Computed values

In experiments on C (graphene, P63/mmc), the work function is 4.34 eV (monolayer, film). Within r2SCAN+rVV10, a two-dimensional structure of graphite (carbon) (P6₃/mmc) (3 layers) (remark: doubtful) is found to have an E_vac − E_F of 4.4 eV.
Within DFT-PBE, a two-dimensional structure of 1T-platinum diselenide (4 layers) is found to have an E_vac − E_F of 4.8 eV.
Within DFT-PBEsol, a (0001) surface slab of LaAu₃ (about 7 Å thick) is found to have an E_vac − E_F of 3.8 eV.
Within DFT (LDA), a two-dimensional structure of monoclinic TaWMo₂S₈ (Cm) (1 layer) is found to have an E_vac − E_F of 6.0 eV.
Measurements on the (10-10) surface of Ru (P63/mmc) find a work function of 4.6 eV (single crystal, (10-10) face, recommended from several methods). Within DFT (LDA), the (10-10) surface of hcp Ru (P63/mmc) (9.3 Å film) is found to have an E_vac − E_F of 5.1 eV.
a (010)-oriented monoclinic ordered Ta₀.₅Nb₀.₅C surface (C2/m) (6.3 Å film) was studied in DFT-r2SCAN, where its E_vac − E_F equals 4.1 eV.
Within DFT-PBEsol, a (110)-oriented inverse Heusler Mn₂RuSi surface (8.1 Å film) (remark: doubtful) is found to have an E_vac − E_F of 4.8 eV.
Within DFT-r2SCAN, a (010)-oriented orthorhombic ordered Hf₀.₈Zr₀.₂N surface (Immm) (4.5 Å film) is found to have an E_vac − E_F of 2.8 eV.
The (110) surface of RuCoSi2 (P4/mmm) (6.1 Å film) was studied in DFT-PBEsol, where its E_vac − E_F equals 5.0 eV.
Within DFT-PBEsol, the (11-20) surface of RhCo (R-3m) (7.8 Å film) is found to have an E_vac − E_F of 4.5 eV.
A (0001) film of LaAl3 (about 9 Å thick) was studied in PBE+D3(BJ), where its E_vac − E_F equals 3.3 eV.
Within vdW-DF-C09, a (100)-oriented orthorhombic CoNiSi₂ surface (Pmn2₁) (9.5 Å film) is found to have an E_vac − E_F of 4.6 eV.